DFT results

We ran DFT-r2SCAN on ordered In$_{0.25}$Ga$_{0.75}$N (Cm) (for T = 300 K) and found that its κ$_L$,a is 70 W/(m K), its κ$_{ph}$ ∥ b is 94 W/(m K) and its c-axis lattice thermal conductivity is 76 W/(m K). Experimentally, In0.25Ga0.75N (alloy, P63mc) has a thermal conductivity of 2.8 W/(m K) (film, 608 nm, 295 K, time-domain thermoreflectance).

We ran r²SCAN+rVV10 on wurtzite-stannite Ag$_2$HgSnS$_4$ (remark: without LO-TO splitting) and found that its highest phonon wavenumber at q = 0 (without LO–TO splitting) is 349 1/cm.

When MnGaCr$_4$S$_8$ (F$\bar{4}$3m) is calculated with DFT-r2SCAN (remark: without LO-TO splitting), the highest phonon wavenumber at q = 0 (without LO–TO splitting) is 385 1/cm.

When MgTiRhAl (F$\bar{4}$3m) (for T = 300 K) is calculated with DFT-r2SCAN, the ω at 50% κ$_{ph}$ accumulation (100 nm grains) is 101 1/cm and the ω at 90% κ$_{ph}$ accumulation (100 nm grains) is 226 1/cm.

When TaMoO$_4$ (I4$_1$md) is calculated with r²SCAN+U, the rms vibrational amplitude of tantalum along a single axis at T = 298 K is 0.062 angstrom, the rms vibrational amplitude of molybdenum along a single axis at T = 298 K is 0.057 angstrom and the rms vibrational amplitude of oxygen along a single axis at T = 298 K is 0.081 angstrom.

We ran DFT-r2SCAN on Ca$_2$NiN$_2$ (I4/mmm) (for T = 300 K) and found that its 3rd-order/2nd-order force ratio in percent for thermal displacements with classical statistics is 19, its percent 4-phonon contribution to τ⁻¹ of heat-carrying phonons is 7 and its Wigner coherence term as a percentage of total κ$_L$ is 1.

We ran DFT-r2SCAN on Cs$_2$Ba$_2$(CO$_3$)$_3$ (I2$_1$3) and found that its longitudinal e$_{max}$ is 0.02 C/m², its maximum d$_{33}$ over all directions is 0.8 pC/N, its maximum shear piezoelectric coefficient d is 1.3 pC/N, its magnitude of the piezoelectric charge constant under hydrostatic pressure is 0.0 pC/N, its longitudinal g$_{max}$ is 10.9 mV m/N and its highest thickness coupling coefficient k_t² is 0.0 %.

When Dy$_2$OS$_2$ (Pnma) is calculated with DFT-r2SCAN, the average LO phonon energy is 44 meV.

We ran r²SCAN+rVV10 and r²SCAN on tetradymite (Bi$_2$Te$_2$S) (R$\bar{3}$m) and found that its band center of the strongest IR absorption is 80 1/cm, its band strength A of the most intense IR absorption is 2194 km/mol, its IR intensity summed over all modes is 3774 km/mol and its max. polar LO freq. is 228 1/cm.

When Cd4Te2SeS (I-42m) is calculated with r²SCAN+rVV10, the vibrational Helmholtz energy A$_{vib}$ at 50 K is 21 meV/atom, the vibrational Helmholtz energy A$_{vib}$ at 100 K is 13 meV/atom, the vibrational Helmholtz energy A$_{vib}$ at 200 K is -15 meV/atom, the vibrational Helmholtz energy A$_{vib}$ at 298 K is -55 meV/atom, the vibrational Helmholtz energy A$_{vib}$ at 600 K is -222 meV/atom and the vibrational Helmholtz energy A$_{vib}$ at 1000 K is -504 meV/atom.

We ran DFT-r2SCAN on GdBiO$_4$ (P2$_1$/c) and found that its rms vibrational amplitude of O in the a direction at 298 K is 0.091 angstrom, its rms vibrational amplitude of O in the b direction at 298 K is 0.086 angstrom and its 298 K rms displacement ⟨u_c²⟩^(1/2) of oxygen atoms is 0.086 angstrom.

We ran DFT-r2SCAN on Hf$_3$SiO$_8$ (I$\bar{4}$2m) (remark: signs depend on the cell's orientation) and found that its d14 coefficient for second-harmonic generation is 2.55 pm/V.